1. rutile-type calcium chloride: r2SCAN (remark: without LO-TO splitting) highest zone-center phonon frequency 253 cm⁻¹
2. tetragonal Ni2AuGa (P4/mmm, no. 123), biaxial ε∥ = -1.2%, (001) plane: WC density of states within about 0.2 eV of the Fermi level 0.483 states/eV per atom, mean Fermi velocity 1.985 10⁵ m/s, energy relative to the unstrained cell 2.487 meV/atom, mean in-plane stress, positive in tension -2.451 GPa
3. orthorhombic lead(II) oxide (Pnma, no. 62), under 3 GPa pressure: rVV10 volume 18.0 Å³ per atom [expt.: PbO (P4/nmm) at ambient pressure: volume 19.83 Å³/atom (295 K, diffraction)]
4. tetragonal RhPt2Sn (P4/mmm, no. 123): r2SCAN volume 15.8 Å³ per atom